Calculations on Cd2Pb4O4BrCl3 (P1) with rVV10 yield a volume of 23 Å³/atom. Calculations on InAl2As3 (Cmc21) ([001] axis strained uniaxially by +0.75%) with PBEsol yield a volume of 25 Å³/atom. With PBEsol, we obtain for Al4CuNiRh2 (Amm2) (under 10 GPa pressure) a volume of 12 Å³/atom. Calculations on PtBaTeSe6 (P312) with r2SCAN yield a volume of 31 Å³/atom. With PBEsol0, we obtain for SrPdTe (I41md) a volume of 26 Å³/atom. Calculations on TaLi7O6 (R3) (+0.5% (10-10) biaxial strain) with HSE06 yield a volume of 9 Å³/atom. With r2SCAN, we obtain for Sr4Li3AgTe4F4 (I-42m) (-2% uniaxial strain along [110]) a volume of 22 Å³/atom. Calculations on Os2BC (P-6m2) with SevenNet-l3i5 (machine-learned potential) yield a volume of 10 Å³/atom. With r2SCAN, we obtain for Ga2B3N5 (Cm) (+1.5% (010) biaxial strain) a volume of 8 Å³/atom. Calculations on VZrHfS6 (P312) with r²SCAN+D3(BJ) yield a volume of 21 Å³/atom. Calculations on CoCsCl3 (P63/mmc) (+2.25% (0001) biaxial strain) with r2SCAN yield a volume of 28 Å³/atom. When unstrained CoCsCl3 (P63/mmc) is measured, the volume is 27.09 Å³/atom (diffraction). With PBEsol, we obtain for Fe2Li6CuAg (Cm) a volume of 14 Å³/atom. With PET-OMat-S (machine-learned potential), we obtain for Cr3Si-type PtNb3 (-1% (110) biaxial strain) a volume of 17 Å³/atom. Experiment gives unstrained PtNb3 (Pm-3n) a volume of 17.13 Å³/atom (diffraction). With SevenNet-0 (machine-learned potential), we obtain for RuCoCaGe2 (F222) (F222 configuration) a volume of 18 Å³/atom. With PBEsol, we obtain for Ga2IrO6 (Pnnm) ([100] axis strained uniaxially by +2%) a volume of 11 Å³/atom. Calculations on cubic ZrBaO3 with r2SCAN yield a volume of 15 Å³/atom. Measurements on it find a volume of 14.73 Å³/atom (diffraction). Calculations on β-tridymite SiO2 (P63/mmc) with HSE06 yield a volume of 17 Å³/atom. Experiment gives it a volume of 15.23 Å³/atom (diffraction). Calculations on ordered BBr1.5I1.5 (Pm) (under 6 GPa pressure) with HSE06+D3 yield a volume of 26 Å³/atom. With PBEsol, we obtain for In5AgNi3 (I-4m2) a volume of 19 Å³/atom. Calculations on VCrRbCl6 (P-31c) with PET-OMat-S (machine-learned potential) yield a volume of 29 Å³/atom. Calculations on Al3ScC3 (P63/mmc) with r2SCAN yield a volume of 12 Å³/atom. In the lab, Al3ScC3 (P63/mmc) shows a volume of 11.68 Å³/atom (diffraction). With r²SCAN+D3(BJ)-ATM, we obtain for CuPtRhTi (Pmmm) a volume of 14 Å³/atom. Calculations on La6C2BiSb (Fm-3m) with HSE03 yield a volume of 28 Å³/atom. With Stillinger-Weber (force field), we obtain for Hg2CdZn2Se2Te3 (P1) (Cm chemical order, 54% hetero-pairs) a volume of 29 Å³/atom.